First-principles data

AuBrCl₂ in C2/c was studied in hybrid DFT (HSE06), where its theoretical band gap E_g equals 1.80 eV. Ti2Ir2ZnSn2 in P-4m2 was studied in DFT (r2SCAN), where its theoretical band gap E_g equals 0.28 eV. BaPb₂F₆ in P3̄m1 was studied in hybrid DFT (HSE06), where its theoretical band gap E_g equals 6.06 eV. Within r2SCAN+rVV10, Rb2AgBiBr6 in Fm-3m is found to have a theoretical band gap E_g of 1.58 eV. Within hybrid DFT (HSE06), ZnMoTeO₆ in P2₁2₁2 is found to have a theoretical band gap E_g of 4.34 eV. CaZnAsH in P4/nmm was studied in DFT (r2SCAN), where its theoretical band gap E_g equals 1.33 eV. cesium sulfide (Cs₂S) in Fm3̄m was studied in hybrid DFT (HSE06), where its theoretical band gap E_g equals 2.94 eV. Within HSE06+D3, InGa3Te4 in R3m is found to have a theoretical band gap E_g of 0.61 eV. Within DD-r2SCANH with spin-orbit coupling, RbAsSe₂ in Cc is found to have a theoretical band gap E_g of 3.31 eV. Within DD-RSH-CAM with spin-orbit coupling, RbI₂Cl in R3m is found to have a theoretical band gap E_g of 3.46 eV. Within DD-r2SCANH with spin-orbit coupling, Cu₃In₃Se₄Br₄ in P4̄ is found to have a theoretical band gap E_g of 1.52 eV. Within DFT (r2SCAN), CsSi₂P₃ in P4̄m2 is found to have a theoretical band gap E_g of 0.00 eV. BaSn₃I₈ in R3̄m was studied in hybrid DFT (HSE06), where its theoretical band gap E_g equals 2.36 eV. K₃(BH₄)Cl₂ in I4̄m2 was studied in r2SCAN+rVV10, where its theoretical band gap E_g equals 6.06 eV. Ta₂Si₂CN₄ in P3̄m1 was studied in r2SCAN+rVV10, where its theoretical band gap E_g equals 0.00 eV. Within hybrid DFT (HSE06), chalcopyrite lithium aluminum telluride is found to have a theoretical band gap E_g of 3.08 eV. Within G0W0 with spin-orbit coupling, SrAuSeF in Cmme is found to have a theoretical band gap E_g of 2.00 eV. Ba₂MnCd₃Sb₄ in P3m1 was studied in hybrid DFT (HSE06), where its theoretical band gap E_g equals 0.71 eV. In the lab, BiCuS2 (Pnma) shows a band gap of 1.65 eV. BiCuS₂ in Cmc2₁ was studied in DFT (r2SCAN), where its theoretical band gap E_g equals 0.83 eV. Ca2NBr in R-3m was studied in GW (G0W0@r2SCAN), where its theoretical band gap E_g equals 4.12 eV. Within r2SCAN+D4, LuHgSeBr in Cmcm is found to have a theoretical band gap E_g of 1.26 eV. Within hybrid DFT (HSE06), Li₄CeSn₂ in R3̄m is found to have a theoretical band gap E_g of 0.00 eV. Within hybrid DFT (HSE06), AgMgInBr₆ in P312 is found to have a theoretical band gap E_g of 2.78 eV. Within hybrid DFT (HSE06), TbZrSb in I4/mmm (remark: 4f levels left out) is found to have a theoretical band gap E_g of 0.00 eV. Na₃VSeS₃ in P2₁ was studied in hybrid DFT (HSE06), where its theoretical band gap E_g equals 1.79 eV. cesium hexafluorotantalate (CsTaF₆) in Cmmm was studied in hybrid DFT (HSE06), where its theoretical band gap E_g equals 8.66 eV. As measured, NaSbSe2 (Fm-3m) has a band gap of 1.3 eV (298 K, approximate). NaSbSe₂ in C2/c was studied in hybrid DFT (HSE06), where its theoretical band gap E_g equals 1.07 eV. K2LiGaF6 in P4/mmm was studied in hybrid DFT (HSE06), where its theoretical band gap E_g equals 7.40 eV. Within hybrid DFT (HSE06), KTh₂V₃O₁₂ in C2/c is found to have a theoretical band gap E_g of 4.94 eV. Measurements on HgI (I4/mmm) find a band gap of 2.37 eV (at 300 K, by optical absorption, on a single crystal). moschelite (mercurous iodide) in I4/mmm was studied in rev-vdW-DF2, where its theoretical band gap E_g equals 1.19 eV. Experiment gives Sr2TiO4 (I4/mmm) a band gap of 3.25 eV (powder, photoelectrochemical photocurrent spectrum). Within DD-r2SCANH with spin-orbit coupling, Ruddlesden-Popper Sr2TiO4 in I4/mmm is found to have a theoretical band gap E_g of 4.32 eV. Within hybrid DFT (HSE06), MgCdZnP₂ in P2/m is found to have a theoretical band gap E_g of 0.99 eV.